First-principles data

compound, space group, case, theory, result, observed
Cs2Bi2O5, P1, "-2.25% uniaxial strain along [100], other dimensions held", HSEsol, calculated minimum direct band gap 2.881 eV, -
MgCu2In2S5, Cm, (010)-plane biaxial strain: +3%, HSE06, calculated minimum direct band gap 1.107 eV; E_strain 13.72 meV/atom; half-trace of the in-plane stress tensor (compression negative) 3.282 GPa, -
GeBi2Te4, R-3m, -, rVV10, calculated minimum direct band gap 0.501 eV, band gap 0.2 eV
LaO2, C2/m, -, HSE06, calculated minimum direct band gap 5.397 eV, -